First-principles data

We ran PET-MAD-S 1.6 (machine-learned potential) on orthorhombic copper germanium selenide (Imm2) (ε_biax = +1% in the (001) plane) and found that its V/N is 21.8 Å³ per atom. When unstrained Cu2GeSe3 (Cc) is measured, the volume is 21.48 Å³/atom (293 K, diffraction).
We ran HSE on Sr2Pd (I4/mmm) and found that its V/N is 35.7 Å³ per atom.
When mercury telluride (P4_2/mnm) is calculated with optPBE-vdW, the V/N is 39.5 Å³ per atom. When HgTe (F-43m) is measured, the volume is 33.50 Å³/atom (diffraction).
We ran optB88-vdW on Ag2O3 (Fdd2) (-3% biaxial strain in the (100) plane) (remark: doubtful: it relaxed to a cell whose proportions differ from the given one's by over 8%) and found that its V/N is 12.3 Å³ per atom. Experimentally, unstrained Ag2O3 (Fdd2) has a volume of 12.36 Å³/atom (diffraction).
We ran r²SCAN on AlCuSTe (Cc) (ε_biax = +3% in the (001) plane) and found that its V/N is 23.0 Å³ per atom.
We ran r²SCAN on TaFePtPd (I-4m2) (+2% biaxial strain in the (001) plane) and found that its V/N is 15.0 Å³ per atom.
When MgZn5Te6 (P3m1) is calculated with GGA-PBEsol, the V/N is 28.8 Å³ per atom.
When ZnCdS2 (Pmn2_1) is calculated with PET-OMat-S (machine-learned potential), the V/N is 23.0 Å³ per atom.